[HSE06@PBE] C2 Si1 Zr1 (#186), -3% (101̄0) biaxial strain (remark: doubtful: the k-points may have missed a band edge, or a crossing of bands): calculated band gap = 1.7 eV
[r2SCAN meta-GGA] Co1 Ni2 Ru1 Si8 (#160), pressure: 2 GPa: calculated band gap = 0.0 eV
[r2SCAN+D3(BJ)] SnGeO3 (C2/m), +0.75% biaxial strain in the (001) plane: calculated band gap = 0.9 eV
[DFT (PBE)] Cd2 Mg3 S3 Se3 Zn1 (#8), uniaxial strain ε = +1.5% along [010]: calculated band gap = 1.6 eV
[DFT (PBE)] Ni1 Pd1 Ru2 Si4 (#6): calculated band gap = 0.0 eV
[PBE0@PBE] Al2 Mg1 O6 Zr1 (#123): calculated band gap = 4.6 eV
[DFT (PBE)] Mo7Ag (C2/m): calculated band gap = 0.0 eV
[DFT (PBE)] Mg1 O4 Zn3 (#160), -1.5% biaxial strain parallel to (101̄0), zero out-of-plane strain: calculated band gap = 1.1 eV; vs lab value: Mg1 O4 Zn3 (alloy, P63mc): band gap = 3.83 eV (film, optical absorption)
[r2SCAN+D3(BJ)] As2 Ga3 N1 (#44): calculated band gap = 0.0 eV
[DFT-LDA] Mo7 N8 W1 (#156), +1% (0001) biaxial strain: calculated band gap = 0.0 eV
[PW91] Cu1 Ni1 S2 Se2 (#10): calculated band gap = 0.0 eV
[PBE0] C1 Li4 O6 V1 (#5): calculated band gap = 4.1 eV
[DFT (PBEsol)] Cu2ZnSnSe4 (I-42m), on the lattice of Cu2CdSnSe4: calculated band gap = 0.0 eV; vs lab value: unstrained Cu2ZnSnSe4 (I-4): band gap = 1.0 eV
[TASK] Hg4 Se3 Te1 (#215): calculated band gap = 0.0 eV
[GW (G0W0@PBE)] rutile SnO₂ (#136), +3.6% (001) biaxial strain: calculated band gap = 2.1 eV; vs lab value: unstrained SnO2 (P42/mnm): band gap = 3.6 eV (bulk)
[DFT (PBE)] Se4 Sn1 Zr1 (#74), +2% (100) biaxial strain: calculated band gap = 0.0 eV